With r²SCAN+D3(BJ)-ATM, we obtain for BrCaO6Tl (P312, trigonal) (on the lattice of CaTlO6I) a calculated smallest direct gap of 1.166 eV.
With HSE06, we obtain for Ag2Se4Zn (I4_1/a, tetragonal) a formation energy of 0.0 eV/atom.
With HSE06, we obtain for TiO (P-62m) (-1.6% biaxial strain in the (10-10) plane) a volume of 10 Å³/atom. Measurements on unstrained TiO (Fm-3m) find a volume of 9.89 Å³/atom (diffraction).
Calculations on TiNiGe (Pnma) (+2% uniaxial strain along [010], other dimensions held) with PBEsol yield an energy relative to the unstrained cell of 4.370 meV/atom and a uniaxial stress, positive in tension of 5.098 GPa.